{"formula": "TaV2", "sg": "Cmmm", "case": "-0.8% uniaxial strain along [100]", "expt.": "unstrained TaV2 (Fd-3m): volume = 15.29 Å³/atom (diffraction)", "xc": "PET-OMat-S (machine-learned potential)", "atomic volume [Å³/atom]": 15}
{"formula": "Cr3 Sn1", "sg": "Pm-3n", "xc": "r2SCAN", "atomic volume [Å³/atom]": 13}